Simulation summary

lead monosulfide in P6₃/mmc, (112̄0) face, d_slab = 8.1 Å
functional: PET-MAD-S 1.6 (machine-learned potential)
surface energy σ: 0.3 J/m^2

Tl₂ZnSiTe₄ in I4̄2m, v_{Te}⁰, 32-atom cell, μ_i = μ_i(pure element)
functional: LDA
E_form: 1.8 eV

Pb₃Cd₂S₅ in C2/m, In_{Pb} (site 1 of 2), on 1 of 9 sublattice sites
functional: PBEsol
cell parameter a: 6.987 Å
unit-cell parameter b: 4.012 Å
unit cell dimension c: 16.50 Å
average of the 6 shortest interatomic distances from the doping site: 2.722 Å
ΔV_atom/V_atom: -1.176 %

Ca₆O₅F in C2/m
functional: SevenNet-0 (machine-learned potential)
softest optical mode frequency at q = 0 (negative if unstable): 145.1 cm-1

TiRu₂Ni₂Al₃ in Cm
functional: r2SCAN
electronic density of states near the Fermi level (within about 0.4 eV): 0.430 states/eV per atom

Ga₃Al₄PAs₆ in Cm, Al_{Ga}⁰ (next to 2 As and 2 P), calculated in a cell of 28 atoms
functional: HSE06
computed largest eigenvalue gap in the neighborhood of the Fermi level: 2.111 eV
computed highest occupied to lowest unoccupied eigenvalue gap: 2.111 eV

Sc₃SiN in P4/mbm
functional: PET-OMAD-S (machine-learned potential)
remark: without LO-TO splitting
highest optical phonon frequency at Γ: 535 cm-1

Zn₂GeSiN₄ in I4̄, In_{Ge}, on 1 of 4 sublattice sites
functional: r2SCAN
total spin magnetic moment of the cell: 0.998 μB
maximum atom-resolved spin moment: 0.123 μB

AuAsTe in C2/m
functional: r2SCAN+rVV10
remark: doubtful: it includes the strain energy of another functional's geometry
formation energy: 0.0 eV per atom

CaNb₆Sn₆ in P6/mmm, Ga_{Sn} (site 1 of 3), on 1 of 12 sublattice sites
functional: r2SCAN
electronic density of states near the Fermi level (within about 0.4 eV): 0.534 states/eV per atom

In₂GaAl₃As₆ in P31m, In_{Al}⁰, calculated in a cell of 36 atoms
functional: LDA
computed largest eigenvalue gap in the neighborhood of the Fermi level: 0.570 eV
computed highest occupied to lowest unoccupied eigenvalue gap: 0.570 eV

Ag3Cu7 in P4/mmm, (101) surface, 8.4 Å film
functional: r2SCAN
surface energy σ: 1.5 J/m^2

SrNiH₆ in R3̄m, (112̄0) face, d_slab = 9.3 Å
functional: HSEsol+SOC
computed E_gap: 3.0 eV

PtAg15 in P-6m2, neutral Ag vacancy (site 1 of 5), 32-atom cell, Ag-rich
functional: r2SCAN
E_form: 0.7 eV

Lu2TaNbO8 in P2, neutral Lu vacancy (site 2 of 2), 24-atom cell
functional: BEEF-vdW
computed largest eigenvalue gap in the neighborhood of the Fermi level: 2.876 eV
computed highest occupied to lowest unoccupied eigenvalue gap: 0.610 eV

TaAuAg in P4/nmm, (110) face, d_slab = 4.0 Å
functional: r2SCAN
surface energy σ: 1.6 J/m^2

RbGaF₃ in P1̄
functional: PET-MAD-S 1.6 (machine-learned potential)
formation energy: -2.8 eV per atom

ZrTi₃Ge₂ in I4mm, (100) face, d_slab = 3.7 Å
functional: r2SCAN+SOC
remark: doubtful: it includes the strain energy of another functional's geometry
surface energy σ: 2.1 J/m^2

InGa7TeSe7 in P3m1
functional: rVV10
cell parameter a: 3.924 Å
unit cell dimension c: 32.34 Å

Mn₂VS₄ in C2/m
functional: PBEsol
softest optical mode frequency at q = 0 (negative if unstable): 133.9 cm-1

YFe₂O₆ in P3̄1m
functional: SevenNet-l3i5 (machine-learned potential)
bulk modulus: 65 GPa

Sr2Ni4SnAs3 in P-4m2, Pb substituting for Sn, 1 in 4
functional: HSE12s
electronic density of states near the Fermi level (within about 0.4 eV): 0.422 states/eV per atom

LaZrPd₆ in P4/mmm, v_{Pd}⁰ (next to 4 La and 8 Pd), calculated in a cell of 32 atoms
functional: r2SCAN+SOC
electronic density of states near the Fermi level (within about 0.4 eV): 0.187 states/eV per atom

Au4Cu3 in I4/mmm
functional: PET-OMat-S (machine-learned potential)
remark: without LO-TO splitting
highest optical phonon frequency at Γ: 202 cm-1

ScNbRuRh in F4̄3m, (110) face, d_slab = 6.7 Å
functional: r2SCAN
electronic density of states near the Fermi level (within about 0.2 eV): 0.667 states/eV per atom

GdPt₂Ge₂ in P4/nmm, (100) face, d_slab = 4.3 Å
functional: HSE06
computed E_gap: 0.0 eV

NiSiP2 in P3m1, (11-20) surface, 6.9 Å film
functional: PBEsol
work function Φ: 5.0 eV

Ba₄SSe₃ in R3̄m, (112̄0) face, d_slab = 6.9 Å
functional: HISS
remark: doubtful: it includes the strain energy of another functional's geometry
surface energy σ: 0.7 J/m^2

orthorhombic silver selenogallate
functional: SevenNet-0 (machine-learned potential)
volume per atom: 26 A^3/atom
measured: AgGaSe2 (I-42d): volume = 24.42 Å³/atom (diffraction)

ZrSnS₄ in C2/m, 2D sheet, 1L
functional: rVV10
cleavage energy E_cl: 0.4 J/m^2

Y2CuO4 in Cmce, Zr substituting for Y, 1 in 8
functional: HSE06
electronic density of states near the Fermi level (within about 0.4 eV): 0.092 states/eV per atom

La2Pd3CuAl4 in P-4m2
functional: AM05
electronic density of states near the Fermi level (within about 0.4 eV): 0.725 states/eV per atom